Simulation summary

compound	space group	system	functional	result	experiment
Ca$_4$Al$_2$Sb$_2$Te$_3$	P6$_3$/mmc, #194	-	r2SCAN+rVV10	formation energy -1.28 eV/atom	-
Li$_2$AuSc$_2$O$_4$Cl	R-3m, #166	-	r²SCAN	formation energy -2.62 eV/atom	-
NaLi$_{15}$O$_8$	F-43m, #216	(331)-oriented surface	r²SCAN	surface energy 0.67 J/m2	-
FeNiP	P-62m	(30-32) surface	r²SCAN	surface energy 1.47 J/m2	-
Mg$_4$TeSe$_3$	P3m1, #156	-	r2SCAN+rVV10	magnetic moment 0.00 μB/atom	-
Ca2CrTc2O12	P21	-	r²SCAN	density 3.03 g/cm³; energy above competing phases 27 meV/atom; cohesive energy 5.31 eV/atom	-
Mg3Pd6Ga2Bi	I4/mmm	-	r²SCAN	volume 16.6 Å³/atom	-
K$_2$AgSb	Cmcm, #63	-	r²SCAN	volume 34.3 Å³/atom	K2AgSb (C2221): volume 33.97 Å³/atom (diffraction)
NpV$_2$O$_6$	C2/m, #12	(20-1)-oriented surface	r²SCAN	ionization potential 5.49 eV	-
HgSn7Se14	R-3	-	r2SCAN+rVV10	volume 26.8 Å³/atom	-
Nb$_4$CuC$_3$Bi	P3m1, #156	-	r²SCAN	shear modulus 52 GPa; Young's modulus 141 GPa	-
RaGeO3	R-3m	-	HSE06	calculated least direct gap 3.37 eV; calculated band gap with spin-orbit coupling 3.22 eV	-